DFT results

| formula | space group | case | method | remark | cell volume per atom [A^3/atom] | experiment |
|---|---|---|---|---|---|---|
| Ga2PN | P4/mmm | - | rev-vdW-DF2 | - | 13.6 | - |
| delafossite copper(I) aluminate | R-3m | (10-10) biaxial strain, ε = +3% | rigid-ion Morse (force field) | - | 10.3 | unstrained CuAlO2 (R-3m): volume = 10.04 Å³/atom (diffraction) |
| GaAlSb2 | R3m | -1.2% biaxial strain in the (0001) plane | WC | - | 28.3 | - |
| antiperovskite SnSr3O | Pm-3m | - | LDA | - | 25.4 | - |
| Ge2ClF5 | I4mm | - | SCAN0 | - | 17.9 | - |
| ZnHg2Be2S5 | I-4m2 | -2.4% axial strain in the [110] direction | PET-MAD-S 1.6 (machine-learned potential) | - | 19.4 | - |
| BiIr2Hf2Sb | P-4m2 | - | PET-OMAD-S (machine-learned potential) | - | 21.1 | - |
| Y4Hg3Zn | P4/mmm | at 8 GPa | GGA-PBEsol | - | 21.8 | - |
| HgPb2CdS3Se | Pm | - | r²SCAN | - | 30.6 | - |
| VMo3Hf2C6 | P3m1 | - | r2SCAN+SOC | - | 10.7 | - |
| Ru5TaSi4 | P4/mmm | under an applied pressure of 8 GPa | GGA-PBEsol | - | 12.6 | - |
| D019 GaFe3 | P63/mmc | +1.6% axial strain in the [0001] direction | LDA | - | 11.0 | unstrained GaFe3 (Pm-3m): volume = 12.67 Å³/atom (diffraction) |
| SnGe3 | Cmcm | - | GFN1-xTB (tight binding) | - | 26.1 | - |
| AlAuTe2 | I-42d | - | HSE06 | - | 30.0 | - |
| In2BiGaS6 | Cm | - | HSE06+D3(BJ) | - | 22.9 | - |
| TaAu5 | C2/m | - | LDA | - | 16.8 | - |
| chalcopyrite-type zinc tin phosphide | - | under an applied pressure of 2 GPa | PET-OMat-S (machine-learned potential) | - | 22.5 | - |
| tilasite (MgCaAsO4F) | - | - | r2SCAN+D3(BJ)-ATM | - | 12.0 | volume = 12.11 Å³/atom (diffraction) |
| Re3Si | Pm-3n | - | GGA-PBEsol | - | 14.1 | - |
| Cu3HfSe2S2 | Cmm2 | - | HSEsol | doubtful: it relaxed to a cell whose proportions differ from the given one's by over 8% | 21.5 | - |
| Zn2HgCdS4 | Cm | -1.5% axial strain in the [010] direction | r²SCAN | - | 22.3 | - |
| VCsAs2 | Fd-3m | - | r²SCAN | - | 36.1 | - |
| InCuRu | P4/nmm | - | PET-MAD-S 1.6 (machine-learned potential) | - | 15.2 | - |
| RhPt2Pd | P4/mmm | - | LDA | - | 14.3 | - |